DFT results

With HISS, we obtain for a (001) slab of monoclinic InGa2AlO6 (#15) (5.2-Å-thick slab) an electron affinity of 4.4 eV.
Calculations on the (100) surface of Ag2GaBS4 (I-4) (5.5 Å film) with r2SCAN meta-GGA yield an ionization energy of 5.6 eV.
Calculations on As substituting for P in rock-salt InP (Fm-3m) (1 in 27) with r2SCAN meta-GGA yield a substitution energy of -0.1 eV.
Calculations on UCuSb2 (P4/nmm) with HSE06 hybrid DFT yield a calculated band gap of 0.0 eV.
With r2SCAN meta-GGA, we obtain for a (100) slab of orthorhombic Ti2RuNiGe2 (#31) (5.7-Å-thick slab) a calculated band gap of 0.0 eV.
With DFT (PBEsol), we obtain for cubic Fe3Ni20B6 (#225) a density of states within about 0.4 eV of the Fermi level of 0.767 states/eV per atom, a spin polarisation near the Fermi level of -25.31 % and a largest spin moment on one atom of 3.105 μB.
Calculations on a (111) slab of cubic MoO2 (#225) (8.5-Å-thick slab) with r2SCAN+D3(BJ)-ATM yield an electron affinity of 4.2 eV.
Calculations on CaSb2F12 (P-1) with r2SCAN+D3(BJ) yield a volume of 15 Å³/atom.
With HISS, we obtain for a (100) slab of tetragonal LaCu2GaGe (#129) (4.2-Å-thick slab) a work function of 4.0 eV.
With HSE06 hybrid DFT, we obtain for a sheet of SnSe (P21/m) (1 layer) (remark: doubtful: the cells may differ in a second way, such as a distortion that only some of them made, so their differences needn't come from the stated change) an electron affinity of 3.2 eV. In the lab, SnSe (orthorhombic (GeS-type, Pnma)) shows an electron affinity of 4.03 eV ((100) face, photoemission plus optical absorption).
Calculations on neutral S on the Ge site in tetragonal Sr4GeS5 (#79) (40 atoms per supercell) with HSE06 hybrid DFT yield a calculated widest gap near the Fermi level of 2.434 eV and a calculated gap between filled and empty levels of 2.434 eV.
With M05, we obtain for rhombohedral Sc2PbHfO6 (#146) a calculated widest gap near the Fermi level of 4.955 eV and a calculated gap between filled and empty levels of 4.955 eV.